Computed values

formula  symmetry  case  functional  remark  result  measured
sodium potassium niobate  Cm  -  MACE-MPA-0 (machine-learned potential)  doubtful  bulk modulus 81 GPa  KNaNb2O6 (alloy, Amm2): bulk modulus 120.3 GPa (98% dense, resonant ultrasound spectroscopy)
ordered In0.5Ga0.5P  P3m1  -  r²SCAN  -  mean electron effective mass 0.12 m_e  In0.5Ga0.5P (alloy, F-43m): electron mass 0.092 m_e (film, optically detected cyclotron resonance)
LiScZr2O6  R3  -  SevenNet-0+D3(BJ) (machine-learned potential)  -  bulk modulus 124 GPa  -
Mg4RhPdGe2  P-6m2  -  PBEsol+DMFT  -  calculated band gap 0.00 eV  -
NiPtTe10  C2/m  +2% biaxial strain in the (001) plane  HSE  -  density of states within about 0.4 eV of the Fermi level 0.318 states/eV per atom  -
Bi2CN2O2  P63/mmc  -  r²SCAN  -  formation energy -0.56 eV/atom  -
SnCdS2  P-3m1  -  PET-OMat-S (machine-learned potential)  -  bulk modulus 61 GPa  -
layered LiNiO2  R-3m  at 8 GPa  r²SCAN  -  net magnetic moment 0.25 μB/atom  -
MgY3Ga2  P4/mmm  -  HSE  -  density of states within about 0.2 eV of the Fermi level 0.484 states/eV per atom; shear modulus (Hill average) 38.98 GPa; Young's modulus (Hill average) 95.80 GPa; elastic constant C11 88.60 GPa; elastic constant C12 44.50 GPa; elastic constant C13 44.33 GPa  -
Sr2NiAg  P63/mmc  -  MACE-MPA-0 (machine-learned potential)  -  bulk modulus 22 GPa  -
ZnAl4As4Te  R3m  -  GGA-PBEsol  without LO-TO splitting  highest zone-center phonon frequency 365 cm-1  -
Rb2ZrI3Br3  R-3m  at 3 GPa  HSE  -  calculated smallest direct gap 2.521 eV  -
dihafnium sulfide  P63/mmc  -1.6% uniaxial strain along [1-100]  MACE-MPA-0 (machine-learned potential)  -  energy relative to the unstrained cell 3.083 meV/atom; uniaxial stress, positive in tension -3.079 GPa  -
Pb2MgSSe2  I4mm  -  GGA-PBEsol  doubtful  mean electron effective mass 0.22 m_e  -
VMoB2  Amm2  -  GGA-PBEsol  -  volume 9.5 Å³/atom  -
Ge4SnO5  I4  -  MACE-MPA-0 (machine-learned potential)  -  lowest optical phonon at the zone centre (negative if imaginary) -173.7 cm⁻¹  -
TaInF3  Pm-3m  -  GGA-PBEsol  doubtful: a missing or small moment may come from starting with too little spin, or none  calculated band gap 0.00 eV  -
La3Mn2N3P2  I4/mmm  -  MS-PBEl  -  density of states within about 0.2 eV of the Fermi level 0.143 states/eV per atom; spin polarisation near the Fermi level 28.83 %; largest spin moment on one atom 1.890 μB  -
C8H20AuF6N4P  C2/m  at 3 GPa  HSE06+D3  doubtful  mean electron effective mass 1.54 m_e  -
YFe2  Fd-3m  -  MS-B86bl  -  density of states within about 0.2 eV of the Fermi level 0.996 states/eV per atom; spin polarisation near the Fermi level -61.06 %; largest spin moment on one atom 2.312 μB  ordered moment 1.77 μB (cubic, for Fe, from net magnetization and neutron Y moment)
tetragonal ZnV2O4  -  +1% biaxial strain in the (100) plane  HSE  -  net magnetic moment 0.00 μB/atom  -
GeSi13  Cm  +0.8% uniaxial strain along [010]  r²SCAN  -  longest distance from Ge to its first shell of neighbours 2.398 Å; mean transverse strain -0.160 %  -
BiCrI6  C2  -  HSE  doubtful: it includes the strain energy of another functional's geometry  formation energy -0.67 eV/atom  -
V10NbW  C2/m  C2/m order  GGA-PBEsol  -  density of states within about 0.4 eV of the Fermi level 1.480 states/eV per atom  -
Cd4HgSTe4  R3m  -  Stillinger-Weber (force field)  -  shear modulus (Hill average) 21.05 GPa; Young's modulus (Hill average) 54.76 GPa; elastic constant C11 76.08 GPa; elastic constant C12 31.88 GPa; elastic constant C13 29.19 GPa; elastic constant C33 79.77 GPa  -
magnesium orthogermanate  I-42d  -  GGA-PBEsol  -  density 3.638 g/cm³; mean distance to the nearest neighbour 1.826 Å; lattice constant a 7.109 Å; lattice constant c 6.692 Å; mean distance from the Mg site to its 4 nearest neighbours 1.978 Å  Mg2GeO4 (olivine, Pnma): density 4.018 g/cm³ (298 K)
Cu2SO3  P21/c  -0.8% biaxial strain in the (010) plane  GGA-PBEsol  -  mean electron effective mass 1.70 m_e  -
C2H14F4O5TeZr  P-1  -  rVV10  -  bulk modulus 22 GPa  -
Zn3PdGa2Al3  P-62m  -  GGA-PBEsol  doubtful: the cell is unstable against strain in DFT  elastic constant C11 117.2 GPa; elastic constant C12 93.99 GPa; elastic constant C13 81.52 GPa; elastic constant C33 72.24 GPa; elastic constant C44 -27.67 GPa  -
Cr4NbGa3  I4/mmm  -  MS1  -  net magnetic moment 1.18 μB/atom  -
InAlPSb  P-4m2  -  GGA-PBEsol  -  bulk modulus 59 GPa  -
CaBiSeS  R3m  -  DFT-LDA  -  density of states within about 0.2 eV of the Fermi level 0.575 states/eV per atom; mean Fermi velocity 4.172 10⁵ m/s  -